At the PBE0 level, Ge8S3Se4Te (R3m) shows a calculated smallest direct gap of 1.507 eV.
According to OFR2, ZrGe2O6 (P-31m) (remark: doubtful) has a mean electron effective mass of 0.85 electron masses.
According to PBEsol, BaAu2SnTe2Se2 (C2) (remark: doubtful: it relaxed to a cell whose proportions differ from the given one's by over 8%) has a volume of 30.5 Å³ per atom.
At the PBEsol level, Ti3Cu (Pm-3n) (remark: without LO-TO splitting) shows a highest zone-center phonon frequency of 298 cm⁻¹.
At the r²SCAN level, K3Ta2BiO9 (P-3m1) shows a mean electron effective mass of 0.45 electron masses.
At the PBEsol level, NaLiCdTiO4 (I-4) ((001) biaxial strain, ε = +3%) shows a lowest optical phonon at the zone centre (negative if imaginary) of 128.1 cm⁻¹, a mean electronic relative permittivity of 3.669, a long-wavelength refractive index (mean over directions) of 1.916 and a birefringence (extraordinary less ordinary index) of 0.032.
At the r²SCAN level, Cd2Zn3Te5 (I-4m2) (+3.6% shear strain between [100] and [001]) shows a calculated band gap of 1.35 eV. In experiments on Cd0.4Zn0.6Te (alloy, zinc blende, F-43m), the optical gap is 1.7 eV (film, direct; thermally evaporated, annealed at 400 C in Ar, UV-VIS-NIR spectroscopy).
At the PBEsol level, zincblende CdS (F-43m) (uniaxial [111] strain of +2.4%, laterally clamped) shows a calculated band gap of 0.93 eV. Measurements on unstrained CdS (sphalerite, F-43m) find a band gap of 2.4 eV.
According to HSE06, RbNaH2I4 (I222) has a formation energy of -0.81 eV per atom.
At the rVV10 level, MoSSe (Pmn2_1) (remark: without LO-TO splitting) shows a highest zone-center phonon frequency of 426 cm⁻¹. Experimentally, MoSSe (P3m1) has a highest zone-centre phonon of 442 cm⁻¹ (film, 1 layer, 10 K, Raman).
At the r²SCAN level, TaWMo2N4 (Amm2) shows a volume of 10.3 Å³ per atom.
At the r²SCAN level, La2YInN (P4/mmm) shows a bulk modulus of 76 GPa.
At the PBEsol level, Al3PAs2 (I-4m2) shows a lowest optical phonon at the zone centre (negative if imaginary) of 88.33 cm⁻¹, a mean electronic relative permittivity of 9.188 and a long-wavelength refractive index (mean over directions) of 3.031.
At the r2SCAN+SOC level, HfPt2 (I4/mmm) shows a calculated band gap of 0.00 eV.
According to PBEsol, Au2NaAg5 (Cmmm) has a volume of 17.1 Å³ per atom.
According to PET-OMat-S (machine-learned potential), VMg3Se4 (P-43m) has a longitudinal speed of sound in a polycrystal of 3.128 km/s, a transverse speed of sound in a polycrystal of 1.639 km/s and an elastic Debye temperature of 177.5 K.
According to r²SCAN, WPd3 (I4/mmm) has a lattice constant a of 3.848 Å, a lattice constant c of 7.979 Å, a density of 14.14 g/cm³, a mean distance to the nearest neighbour of 2.721 Å, a shortest distance from W to its first shell of neighbours of 2.721 Å and a longest distance from W to its first shell of neighbours of 2.771 Å.
At the mTASK level, P2S3 (Pnma) shows a hole mass (harmonic mean over directions) of 0.666 m_e.
According to PET-OMat-S (machine-learned potential), Hf2VMoGa2 (P-4m2) has a volume of 17.2 Å³ per atom.
According to rMS-RPBEl, CaAuZn2Si (I4mm) has a formation energy of -0.43 eV per atom.
According to HSE06, CdGa4As4Te (R3m) has a calculated band gap of 0.46 eV.
At the HSE06+D3 level, CH4 (C2/c) (at p = 8 GPa) shows a lattice constant a of 6.280 Å, a lattice constant b of 3.319 Å, a lattice constant c of 6.277 Å, a density of 0.948 g/cm³, a mean distance to the nearest neighbour of 1.080 Å and a shortest distance from H to its first shell of neighbours of 1.079 Å.
According to r²SCAN, Ga2GeS (R-3m) has a density of 5.539 g/cm³, a mean distance to the nearest neighbour of 2.633 Å, a lattice constant a of 3.611 Å, a lattice constant c of 19.44 Å and a mean distance from the Ga site to its 6 nearest neighbours of 2.640 Å.
At the HSE06 level, LaCu2InO4 (P-3m1) ((0001) biaxial strain, ε = +3%) shows a lattice constant a of 3.704 Å, a lattice constant c of 11.21 Å, a density of 5.546 g/cm³, a mean distance to the nearest neighbour of 1.949 Å, a shortest distance from Cu to its first shell of neighbours of 1.811 Å and a longest distance from Cu to its first shell of neighbours of 1.818 Å.